DFT results

According to r²SCAN+rVV10, Ge4Se7F2 [C222_1] has a shear modulus of 10 GPa and a Young's modulus of 25 GPa. According to r2SCAN meta-GGA, WNiBe [Ama2] has a density of 12.52 g/cm³, an energy above competing phases of 95 meV/atom, a cohesive energy of 5.69 eV/atom and a states at Fermi level of 0.84 per eV per atom. According to G0W0 from r²SCAN, KNaS4 [I-42d] has a computed excess of the least direct gap over the band gap by G0W0, before the exciton of 0.09 eV. At the r2SCAN meta-GGA level, the (130) facet of Ba3Pt7Au8 [Cmmm] shows a surface energy of 1.18 J/m2. At the r2SCAN meta-GGA level, the (210) surface of Mg3Sc(AsO4)(SO4)3 [P-4m2] shows a surface energy of 0.61 J/m2. According to HSE06 hybrid DFT, CdZnSeS [Pna2_1] has a computed band gap of 2.34 eV. As measured, Cd0.5Zn0.5S0.5Se0.5 (wurtzite, P63mc) has a band gap of 2.43 eV (film, 300 K, optical transmission). According to HSE06 hybrid DFT, Rb3MnRh2Sn5O16 [P-1] has a computed least direct gap of 2.88 eV. According to DFT-LDA, yttrium disilicide [P6/mmm] has a formation energy of -0.62 eV/atom. According to r²SCAN+U, the (111) facet of Ba2Nd2Fe4O11 [Cmmm] has a surface energy of 1.35 J/m2. At the r2SCAN meta-GGA level, Ni13Al2Te5 [I4/m] shows a volume of 16.7 Å³/atom. According to the study of adsorption in BEEF-vdW (on RPBE's structures), the (10-10) facet of Pt2Si3 [P6_3/mmc] (slab: large) has a spread of the adsorption energy of H over BEEF-vdW's ensemble of 0.07 eV, a spread of the adsorption energy of CO over BEEF-vdW's ensemble of 0.11 eV and a spread of the adsorption energy of H less that of CO over BEEF-vdW's ensemble of 0.07 eV. According to r²SCAN+rVV10, against HSE06's band edges, H at an interstitial site in Cu2HgSiTe3Se [Cm] has a defect's deepest level, from the nearer band edge of 0.31 eV, a defect's donor level, below the conduction-band bottom of 0.31 eV, a defect's acceptor level, above the valence-band top of 0.40 eV and a formation energy of interstitial H⁺ at the valence-band top of 1.28 eV. According to r²SCAN+rVV10, NaLa4GaS8 [I-4] has a density of 4.50 g/cm³, an energy above competing phases of 141 meV/atom and a cohesive energy of 5.27 eV/atom. At the r2SCAN meta-GGA level, Li2Ti4N5 [P-3m1] shows a density of 4.56 g/cm³, a cohesive energy of 5.78 eV/atom and a states at Fermi level of 0.259 per eV per atom. At the r2SCAN meta-GGA level, Zr3CuN [Cmcm] shows a shear modulus of 75 GPa and a Young's modulus of 193 GPa. At the r2SCAN meta-GGA level, H at an interstitial site in ScCo2In [Pmma] shows a binding energy of one added H atom of -0.01 eV, a volume that one added H atom takes up of 2.3 Å³, a change of the cell's net moment with one H atom added of 0.51 μB and a net moment lost on adding one H atom of -0.51 μB. At the HSE06 hybrid DFT level, Li4Zn3S5 [I-4m2] shows a computed band gap of 3.78 eV. According to r2SCAN meta-GGA, Ag2HfO3 [P6_3/mcm] has a bulk modulus of 109 GPa. According to r2SCAN meta-GGA, BaSrSc6Ti2Os6Sb2 [P4mm] has a computed band gap of 0.00 eV. At the HSE06 hybrid DFT level, K2AgP [Cmcm] shows a computed band gap of 1.83 eV. At the HSE06 hybrid DFT level, Ga2GeO5 [Pnnm] shows a complexity factor of the electrons in HSE06 of 1, an electron mass in HSE06, in the lightest direction of 0.31 mₑ, an electron mass in HSE06, in the heaviest direction of 0.34 mₑ, a least vertical distance from the electrons' band to the next, near its edge, in HSE06 of 2.75 eV, an assured complexity factor of the electrons in HSE06 of 1 and an assured density-of-states mass of the electrons in HSE06 of 0.32 mₑ. At the B3LYP level, ilmenite-type calcium stannate shows a computed band gap of 4.92 eV. As measured, it has a band gap of 4.4 eV (powder, optical absorption). At the r²SCAN+rVV10 level, the (1-10) surface of ZrBr2 [P-1] shows a surface energy of 0.24 J/m2. At the HSE06 hybrid DFT level, Zn3Zr2TiN6 [P31m] shows a computed least direct gap of 3.34 eV and a density of 6.02 g/cm³. According to r²SCAN+DMFT at 600 K with a fixed double counting, paramagnetic, Lu2VN2S2 [I4_1/acd] (double counting: fixed, kelvin: 600) has a paramagnet's gap by DMFT of 0.0 eV. According to r2SCAN meta-GGA, Ti6TlB11 [R-3m] has a magnetic moment of 0.00 μB/atom. At the r2SCAN meta-GGA level, ScTaGe [P-62m] shows a shear modulus of 64 GPa and a Young's modulus of 164 GPa. According to r2SCAN meta-GGA, the (100) facet of Sc5As2S [Pnma] has a surface energy of 1.24 J/m2. At the r²SCAN+rVV10 level, Cs2NaGdH4F2 [Imm2] shows a bulk modulus of 24 GPa. According to r²SCAN+rVV10, yttrium pyrosilicate [C2/m] has a mean surface energy of the equilibrium shape of 1.09 J/m², a share of the equilibrium shape on its main form of face of 35 %, a flatness of the equilibrium shape of 1.57, an elongation of the equilibrium shape of 1.12, a sphericity of the equilibrium shape of 0.88 and a formation energy of a 5 nm particle of -3.366 eV per atom. At the r2SCAN meta-GGA level, the (111) facet of Zr2Ir [I4/mcm] shows a surface energy of 2.06 J/m2. At the HSE06+D3 level, AgCu2PSe4 [I-4] shows a volume of 21.1 Å³/atom.